Simulation summary

Task: estimate the DFT (r2SCAN) result for PmBiO3 (C2).
Answer: volume 15.3 Å³/atom

Task: estimate the DFT (r2SCAN) result for VO(AsO4) (vanadyl arsenate) (Cc).
Answer: volume 13.1 Å³/atom
Experimentally, VO(AsO4) (P21/c) has a volume of 11.92 Å³/atom (298 K, diffraction).

Q: What does DFT (r2SCAN) give for GdBiAl2O6 (R3)?
A: The volume is 10.6 Å³/atom.

Q: What does DFT-PBE give for Li4BO2I3 (Cm)?
A: The volume is 25.1 Å³/atom.

Task: estimate the r²SCAN+rVV10 result for La2InSe4Br (C2/m).
Answer: volume 26.7 Å³/atom

Task: estimate the hybrid DFT (HSE06) result for Na3BiO4 (P2/c).
Answer: volume 13.0 Å³/atom
In experiments on Na3BiO4 (P2/c), the volume is 13.08 Å³/atom (diffraction).

Q: What does DFT (r2SCAN) give for Al4CO4 (aluminum tetraoxycarbide) (Cmc2_1)?
A: The volume is 12.4 Å³/atom.
When Al4CO4 (Cmc21) is measured, the volume is 12.46 Å³/atom (diffraction).

Q: What does r²SCAN+rVV10 give for Ta4NiSi (P4/mcc)?
A: The volume is 15.6 Å³/atom.

Task: estimate the DFT-PBE result for Mn2Hf3Ta2O13 (Cm).
Answer: volume 13.9 Å³/atom

Q: What does DFT-PBE give for FeVO3(TeO3) (Pm)?
A: The volume is 23.1 Å³/atom.

Q: What does DFT (r2SCAN) give for ordered Th3In0.5Al0.5C (Fm-3m)?
A: The volume is 26.1 Å³/atom.

Q: What does DFT (r2SCAN) give for Cu2SiTe3 (Imm2)?
A: The volume is 26.0 Å³/atom.

Q: What does DFT (r2SCAN) give for NaCaLaSb2 (P3m1)?
A: The volume is 33.8 Å³/atom.

Q: What does DFT (r2SCAN) give for Lu2Au2Al (Immm)?
A: The volume is 21.2 Å³/atom.

Q: What does DFT (r2SCAN) give for CaAuP (F-43m)?
A: The volume is 22.0 Å³/atom.
As measured, CaAuP (P63/mmc) has a volume of 20.47 Å³/atom (diffraction).

Task: estimate the DFT-PBE result for orthorhombic perovskite yttrium scandate.
Answer: volume 12.5 Å³/atom

Q: What does r²SCAN+rVV10 give for CdMnSe2 (I-42d)?
A: The volume is 26.4 Å³/atom.

Q: What does DFT (r2SCAN) give for Mn4Ni3Cu3Si2 (C2/m)?
A: The volume is 12.3 Å³/atom.

Task: estimate the r²SCAN+rVV10 result for Mn(NH3)H2 (C2/m).
Answer: volume 10.3 Å³/atom

Q: What does DFT-PBE give for tetragonal Mn3Ge?
A: The volume is 12.4 Å³/atom.

Q: What does r²SCAN+U give for LiMgFeF6 (P-42_1m)?
A: The volume is 10.9 Å³/atom.

Task: estimate the DFT (r2SCAN) result for KFeCr2Se4 (R-3m).
Answer: volume 20.6 Å³/atom

Q: What does DFT (r2SCAN) give for ZrBeB (P6_3/mmc)?
A: The volume is 11.7 Å³/atom.

Q: What does DFT (r2SCAN) give for WCr2RuRh6 (Amm2)?
A: The volume is 13.7 Å³/atom.